Stillinger-Weber (force field) predicts that CdZn₂S₃ (P6₃mc, hexagonal) has an average volume per atom of 21.4 Å³/atom.
PET-MAD-S 1.6 (machine-learned potential) predicts that PbBi (P6̄m2, hexagonal) has an average volume per atom of 31.7 Å³/atom.
GFN1-xTB (tight binding) gives WMo3Se8 (P-6m2) (remark: doubtful: it relaxed to a cell whose proportions differ from the given one's by over 8%) an average volume per atom of 19.7 Å³/atom.
PET-MAD-S 1.6 (machine-learned potential) gives GaZnInO₄ (R3m, rhombohedral) an average volume per atom of 11.6 Å³/atom.
GGA-PBE predicts that MnFe₅Co (Cm, monoclinic) (+1.5% isotropic strain within the (100) plane) has an average volume per atom of 11.7 Å³/atom.
DFT-LDA gives ordered Mg₀.₅Zn₀.₅Cl₂ (P4̄m2, tetragonal) (uniaxial [110] strain of -1%) an average volume per atom of 22.0 Å³/atom.
PET-OMat-S (machine-learned potential) predicts that Li₅ScN₂Te (P4/mmm, tetragonal) has an average volume per atom of 15.8 Å³/atom.
CHGNet 0.3.0 (machine-learned potential) predicts that HfNiSi2 (Pmn21) (+1% biaxial strain in the (001) plane) has an average volume per atom of 14.4 Å³/atom.
PET-OMAD-S+D3(BJ) (machine-learned potential) predicts that CaSbSe₃ (R3̄, rhombohedral) has an average volume per atom of 26.7 Å³/atom.
MACE-MPA-0 (machine-learned potential) gives PdNiGe₂ (Pmn2₁, orthorhombic) an average volume per atom of 15.2 Å³/atom.
GGA-PBE predicts that Cd2SnMgO4 (Pmm2) has an average volume per atom of 16.4 Å³/atom.
SevenNet-0 (machine-learned potential) predicts that Ag3CdNiSe4 (P-43m) has an average volume per atom of 25.6 Å³/atom.
PET-OMat-S (machine-learned potential) predicts that Bi₂O₂Te (I4/mmm, tetragonal) has an average volume per atom of 20.8 Å³/atom.
rigid-ion Morse (force field) predicts that GeTiO₄ (P4̄2₁m, tetragonal) (+0.8% isotropic strain within the (001) plane) has an average volume per atom of 10.0 Å³/atom.
GGA-PBEsol gives Ba₃N (P6₃/mcm, hexagonal) an average volume per atom of 42.4 Å³/atom.
MACE-MPA-0 (machine-learned potential) gives MoP (I4₁md, tetragonal) an average volume per atom of 13.8 Å³/atom. Experiment gives MoP (P-6m2) a volume of 14.35 Å³/atom (diffraction).
PET-OMAD-S (machine-learned potential) gives AgPbAs (P42/mmc) an average volume per atom of 27.5 Å³/atom.
rVV10 predicts that PbAl₂HfO₆ (I4̄2m, tetragonal) (P = 20 GPa) has an average volume per atom of 9.8 Å³/atom.
r2SCAN meta-GGA predicts that Hf₄Sn₂SiGeO₁₆ (P4̄m2, tetragonal) (uniaxial [110] strain of +0.8%) has an average volume per atom of 12.1 Å³/atom.
r2SCAN meta-GGA predicts that Ir3CuAl12 (Pmm2) (at 5 GPa) has an average volume per atom of 14.7 Å³/atom.
GGA-PBE gives CaLa₄HgSe₈ (I4̄, tetragonal) an average volume per atom of 26.9 Å³/atom.
PET-OMat-S (machine-learned potential) gives AuCdSb (F-43m) an average volume per atom of 25.1 Å³/atom.
CHGNet 0.3.0+D3(BJ) (machine-learned potential) gives Pb2ZrSnO6 (R3m) (-1.5% uniaxial strain along [0001]) an average volume per atom of 14.4 Å³/atom.
r2SCAN meta-GGA predicts that VPdGe (P4/nmm) has an average volume per atom of 14.9 Å³/atom.